Q: What does SevenNet-l3i5 (machine-learned potential) give for ZnSiN2 (space group I-42d) (remark: without LO-TO splitting)?
A: The highest zone-center phonon is 863 cm-1.

Task: estimate the DFT (PBEsol) result for Rb2CaThO4 (space group No. 10) (remark: without LO-TO splitting).
Answer: highest zone-center phonon 520 cm-1

Task: estimate the rVV10 result for In3Te4 (space group No. 166) (under biaxial strain of -0.5% in the (0001) plane) (remark: without LO-TO splitting).
Answer: highest zone-center phonon 140 cm-1

Q: What does PET-OMat-S (machine-learned potential) give for BaPdAgGa (space group R3m) (remark: without LO-TO splitting)?
A: The highest zone-center phonon is 165 cm-1.

Q: What does MACE-MPA-0+D3(BJ) (machine-learned potential) give for stannite Cu2ZnGeS4 (space group I-42m) (remark: without LO-TO splitting)?
A: The highest zone-center phonon is 355 cm-1.

Task: estimate the PET-OMat-S (machine-learned potential) result for Ca2PdAu (space group No. 225) (under biaxial strain of +1% in the (110) plane) (remark: without LO-TO splitting).
Answer: highest zone-center phonon 202 cm-1

Task: estimate the DFT (PBEsol) result for EuGe2-type CaSi2 (space group P-3m1) (remark: without LO-TO splitting).
Answer: highest zone-center phonon 434 cm-1
Measurements on CaSi2 (layered Zintl phase, R-3m) find a highest zone-centre phonon of 415 cm⁻¹ (powder, Raman spectroscopy).

Task: estimate the MACE-MPA-0 (machine-learned potential) result for yttrium oxytelluride (Y2O2Te) (space group No. 164) (remark: without LO-TO splitting).
Answer: highest zone-center phonon 347 cm-1

Task: estimate the r2SCAN meta-GGA result for Mg2GaPN4 (space group No. 31) (under biaxial strain of +1.6% in the (001) plane) (remark: without LO-TO splitting).
Answer: highest zone-center phonon 928 cm-1

Q: What does MACE-MPA-0+D3(BJ) (machine-learned potential) give for Bi3AsSe6 (space group No. 160) (remark: without LO-TO splitting)?
A: The highest zone-center phonon is 217 cm-1.

Task: estimate the SevenNet-0 (machine-learned potential) result for K2HfRuO6 (space group Fm-3m) (remark: without LO-TO splitting).
Answer: highest zone-center phonon 807 cm-1

Task: estimate the DFT (PBEsol) result for Zr2Si3C5 (space group I-4m2) (remark: without LO-TO splitting).
Answer: highest zone-center phonon 787 cm-1

Q: What does r2SCAN meta-GGA give for Cd2Zn3S5 (space group No. 119) (remark: without LO-TO splitting)?
A: The highest zone-center phonon is 324 cm-1.

Task: estimate the r2SCAN meta-GGA result for delafossite CuAlO2 (space group R-3m) (-3% biaxial strain in the (11-20) plane) (remark: without LO-TO splitting).
Answer: highest zone-center phonon 846 cm-1
As measured, unstrained CuAlO2 (delafossite, R-3m) has a highest zone-centre phonon of 767 cm⁻¹ (powder, Raman spectroscopy).

Task: estimate the DFT (PBEsol) result for KLiHgF6 (space group No. 149) (remark: without LO-TO splitting).
Answer: highest zone-center phonon 452 cm-1

Task: estimate the Stillinger-Weber (force field) result for Cd3HgZn2Te6 (space group No. 8) (under biaxial strain of +2% in the (100) plane) (remark: without LO-TO splitting).
Answer: highest zone-center phonon 257 cm-1

Task: estimate the r2SCAN meta-GGA result for Ag2AuTlTiSe4 (space group No. 111) (remark: without LO-TO splitting).
Answer: highest zone-center phonon 307 cm-1

Q: What does PET-OMat-S (machine-learned potential) give for CaPd2Sn (space group No. 166) (+3% [1-100] uniaxial strain) (remark: without LO-TO splitting)?
A: The highest zone-center phonon is 215 cm-1.

Q: What does PET-OMat-S (machine-learned potential) give for HfRhSi2 (space group No. 31) (remark: without LO-TO splitting)?
A: The highest zone-center phonon is 374 cm-1.

Q: What does DFT (PBEsol) give for BaIrGe (space group No. 129) (under biaxial strain of +1.5% in the (001) plane) (remark: without LO-TO splitting)?
A: The highest zone-center phonon is 228 cm-1.

Task: estimate the HSE06 hybrid DFT result for Al5As3O3 (space group No. 25) (remark: without LO-TO splitting).
Answer: highest zone-center phonon 1093 cm-1

Q: What does DFT (PBEsol) give for La2PdPt (space group Amm2) (remark: without LO-TO splitting)?
A: The highest zone-center phonon is 128 cm-1.

Task: estimate the r2SCAN meta-GGA result for BaPdZn2 (space group No. 166) (remark: without LO-TO splitting).
Answer: highest zone-center phonon 178 cm-1

Q: What does SevenNet-0 (machine-learned potential) give for Zr2Nb2CN (space group No. 10) (remark: without LO-TO splitting)?
A: The highest zone-center phonon is 611 cm-1.

Q: What does rev-vdW-DF2 give for boron nitride (BN) (space group No. 187) (-3% [1-100] uniaxial strain) (remark: without LO-TO splitting)?
A: The highest zone-center phonon is 1428 cm-1.
Experiment gives unstrained BN (hexagonal, AA' stacking, P63/mmc) a highest zone-centre phonon of 1366 cm⁻¹ (Raman spectroscopy).

Task: estimate the rVV10 result for InHBrI (space group No. 160) (lattice fixed to that of YHBrI) (remark: without LO-TO splitting).
Answer: highest zone-center phonon 781 cm-1

Q: What does DFT-LDA give for Ti2AlN (space group No. 194) (remark: without LO-TO splitting)?
A: The highest zone-center phonon is 634 cm-1.

Q: What does DFT (PBEsol) give for As2Ga2AlSb5 (space group R3m) (remark: without LO-TO splitting)?
A: The highest zone-center phonon is 318 cm-1.

Q: What does DFT-LDA give for tritin tetroxide (Sn3O4) (space group No. 14) (remark: without LO-TO splitting)?
A: The highest zone-center phonon is 701 cm-1.
In the lab, Sn3O4 (monoclinic, P21/c) shows a highest zone-centre phonon of 700 cm⁻¹ (film, 295 K, Raman).

Q: What does r2SCAN meta-GGA give for InAl3Sb4 (space group No. 121) (under biaxial strain of -2% in the (100) plane) (remark: without LO-TO splitting)?
A: The highest zone-center phonon is 333 cm-1.

Task: estimate the DFT (PBEsol) result for LaLiO2 (space group No. 166) (remark: without LO-TO splitting).
Answer: highest zone-center phonon 769 cm-1

Q: What does DFT (PBEsol) give for MgH4O2Br2 (space group No. 12) (remark: without LO-TO splitting)?
A: The highest zone-center phonon is 3389 cm-1.